DFT results

formula  space group  measured  functional  theoretical band-gap energy [eV]
Cs2ThI3Cl3  P3m1  -  HSE06  4.35
MgReH9  P-6  -  r2SCAN  5.27
I6 In2 Zr1  P2₁/c  -  HSE06  1.86
B1 O3 Y1  Pnma  -  HSE06  6.52
Cu1 K1 Te1  P6₃/mmc  -  DD-r2SCANH with spin-orbit coupling  1.82
H4 Ni1 Sr2  C2/m  -  DD-r2SCANH with spin-orbit coupling  2.24
K2MgI4  Cmmm  -  HSE06  4.23
CrNiB  Cmcm  -  r2SCAN  0.00
cotunnite PbCl₂  -  band gap 4.86 eV (probably a direct gap, at an unstated temperature, from optical spectra, on microcrystals embedded in NaCl)  HSE06  4.79
Al1 Li1 O2  Cccm  -  r2SCAN  7.06
Lu1 Nb1 O6 Ra2  Fm3̄m  -  DD-r2SCANH with spin-orbit coupling  5.25
In2 Ni1 Y1  Cmcm  -  r2SCAN+rVV10  0.00
Mo2 O16 P4 Sr1  P2₁/c  -  r2SCAN+U  2.70
Mg1 Se2  Pnnm  -  GW (G0W0@HSE06)  2.78
K1 O1 Sb1  P2₁/m  -  HSE06  0.00
LuO(OH)  P21/m  -  HSE06  5.61
K2 La1 Np1 O6  I4/m  -  HSE06  3.23
LiMnO2  Cm  -  r2SCAN+U+rVV10  1.90
Ge1 Lu2 O5  C2/c  -  HSE06  5.49
Cs2 La1 Lu1 O4  P3̄m1  -  HSE06  4.23
Mg1 Mn2 P2  P4̄m2  -  r2SCAN+rVV10  0.57
TaWC2  P63mc  -  r2SCAN  0.00
NaCuZrS3  Cmcm  band gap 1.4 eV (powder, diffuse reflectance)  HSE06  1.38
Mn2 P2 Sr1  P3̄m1  -  r2SCAN+rVV10  0.12